First-principles data

[PET-OMat-S (machine-learned potential)] orthorhombic MgGeN2 (Pna21), ε_biax = +1.5% in the (001) plane: atomic volume = 12.3 A^3/atom
[GGA-PBEsol] CuInSSe (Cc): atomic volume = 22.4 A^3/atom
[r²SCAN] hcp Mg, P = 0.5 GPa: atomic volume = 22.2 A^3/atom [experiment: Mg (P63/mmc) at ambient pressure: volume = 23.24 Å³/atom (diffraction)]
[r²SCAN] Ti3P-type Ta3Si: atomic volume = 16.8 A^3/atom
[GGA-PBEsol] Sr10Ge3Si3 (F222), ε_biax = -1.5% in the (100) plane: atomic volume = 30.7 A^3/atom
[SevenNet-l3i5 (machine-learned potential)] HfZrNiSi2 (I-4m2): atomic volume = 16.9 A^3/atom
[rigid-ion Morse (force field)] Ba2TiSnO6 (P4mm), +1% biaxial strain in the (001) plane (remark: doubtful): atomic volume = 13.6 A^3/atom
[CHGNet 0.3.0 (machine-learned potential)] MgZnTe2 (P3m1): atomic volume = 31.9 A^3/atom
[MACE-MPA-0 (machine-learned potential)] ZrRuCo5Ge6 (Cmm2): atomic volume = 13.7 A^3/atom
[GGA-PBE] NiAs-type MnSe, ε_biax = +1% in the (0001) plane: atomic volume = 19.3 A^3/atom [experiment: unstrained MnSe (P63mc): volume = 24.70 Å³/atom (diffraction)]
[PET-MAD-S 1.6 (machine-learned potential)] CdHgS2 (P4/mmm): atomic volume = 20.7 A^3/atom
[GGA-PBEsol] MgIn3 (Pm-3m): atomic volume = 23.9 A^3/atom
[PET-OMat-S (machine-learned potential)] Ag3Cu3Sn2 (Pm): atomic volume = 17.1 A^3/atom
[GGA-PBE] Ba3TaZr2O9 (P4/mmm): atomic volume = 14.8 A^3/atom
[PET-OMat-S (machine-learned potential)] TiMoN2 (Cc), ε_biax = +1.5% in the (100) plane: atomic volume = 10.2 A^3/atom
[SevenNet-0 (machine-learned potential)] SrMnOS (R3m), P = 4 GPa: atomic volume = 17.3 A^3/atom
[Tersoff (force field)] GeSi7 (R3m), ε_biax = -2% in the (0001) plane: atomic volume = 19.7 A^3/atom
[DFT-LDA] Ge2SiC (R3m): atomic volume = 15.9 A^3/atom
[PET-OMat-S (machine-learned potential)] MoAl (Cmmm), +1.5% strain applied along the [100] axis: atomic volume = 15.4 A^3/atom
[WC] α-cristobalite SiO2 (P41212): atomic volume = 15.0 A^3/atom [experiment: volume = 14.27 Å³/atom (diffraction)]
[GGA-PBE] Hg2SSe (R-3m): atomic volume = 23.1 A^3/atom
[MACE-MPA-0 (machine-learned potential)] Pb2TiNbO6 (P4/mmm): atomic volume = 13.3 A^3/atom
[PET-OMat-S (machine-learned potential)] alpha-cristobalite-like CO2, P = 4 GPa: atomic volume = 7.6 A^3/atom [experiment: CO2 (Pa-3) at ambient pressure: volume = 14.82 Å³/atom (150 K, diffraction)]
[GGA-PBE] TiFeSb (F-43m) (remark: doubtful): atomic volume = 18.1 A^3/atom